[r2SCAN+rVV10] rhombohedral BiSbSeTe2 (R3m): average electron effective mass = 0.13 m_0
[WC] tetragonal Pb2MoWO8 (I-4): average electron effective mass = 1.10 m_0
[rev-vdW-DF2] alpha-PtO2 (P-3m1), sheet, 1 layer: average electron effective mass = 1.42 m_0
[PBE+D3(BJ)] monoclinic WMoS2Se2 (Cm) (remark: doubtful): average electron effective mass = 0.67 m_0
[r2SCAN+rVV10] Mo2S2SeTe (Pm) (remark: doubtful): average electron effective mass = 0.97 m_0
[LDA] monoclinic Sn2GeC3N8 (Pm): average electron effective mass = 0.37 m_0
[rev-vdW-DF2] monoclinic bismuth bromide (C2/m): average electron effective mass = 0.60 m_0
[r2SCAN+D3(BJ)-ATM] orthorhombic KNaY4Cu2S8 (Amm2): average electron effective mass = 0.71 m_0
[PBE+D3(BJ)] monoclinic Hg2Al3InTe8 (C2): average electron effective mass = 0.19 m_0
[PBEsol] tetragonal STO (I4/mcm): average electron effective mass = 0.58 m_0 [expt.: electron mass 1.5 m_e (single crystal, quantum oscillations)]
[r2SCAN+D3(BJ)] monoclinic TiSn3S7Se (Cm): average electron effective mass = 0.77 m_0
[mBJ] rhombohedral NaBiSn2O6 (R3): average electron effective mass = 0.76 m_0
[PBE] hexagonal tungsten disulfide (P63/mmc), sheet, 1 layer: average electron effective mass = 0.32 m_0
[PBE] monoclinic LiSrB3S6 (Cc): average electron effective mass = 1.94 m_0
[PBEsol] tetragonal ordered Hf0.75Zr0.25O2 (I-42m): average electron effective mass = 0.81 m_0
[AM05] tetragonal ordered ZnS0.8Te0.2 (I-4m2) (remark: doubtful: the pseudopotential, basis or grid may have caused an error): average electron effective mass = 0.14 m_0
[PBE+D3(BJ)] rhombohedral antimony triiodide: average electron effective mass = 0.49 m_0
[PBEsol] orthorhombic Mg2Hg2SeS3 (Fmm2): average electron effective mass = 0.12 m_0
[r2SCAN+D3(BJ)] monoclinic Cs2H4AsPO8 (Pm): average electron effective mass = 0.56 m_0
[r2SCAN] BaSrCa2Ti4O12 (I4/mmm): average electron effective mass = 0.61 m_0
[PBE] KNaNb2O6 (R3): average electron effective mass = 0.88 m_0
[PBE] rhombohedral MgZnGe2O6 (R3): average electron effective mass = 0.27 m_0
[rev-vdW-DF2] monoclinic Hf2Sn2S3Se5 (Cm), sheet, 1 layer: average electron effective mass = 0.61 m_0
[PBE+D3] Sb2OTe2 (C2/m), sheet, 1 layer: average electron effective mass = 0.79 m_0
[r2SCAN] orthorhombic GeSi2O6 (C222): average electron effective mass = 0.53 m_0
[PBE+D3(BJ)] monoclinic Mg2ZnSi3N6 (Cm): average electron effective mass = 0.27 m_0
[r2SCAN+D3(BJ)] rhombohedral ordered InTe0.5Se0.5 (R3m), sheet, 3 layers: average electron effective mass = 0.16 m_0
[PBEsol] monoclinic Cs2Y2Hg2Se3S3 (Cm): average electron effective mass = 0.25 m_0
[PBE] orthorhombic TaNb2N5 (Cmc21): average electron effective mass = 0.40 m_0
[PBE+D3(BJ)] Hf2Sn2Se3S5 (Cm) (remark: doubtful): average electron effective mass = 0.53 m_0
[r2SCAN] tin monoxide, sheet (remark: doubtful: it relaxed to a cell whose proportions differ from the given one's by over 8%): average electron effective mass = 0.50 m_0
[PBE] monoclinic HfTi2VO8 (Cm) (remark: doubtful): average electron effective mass = 2.35 m_0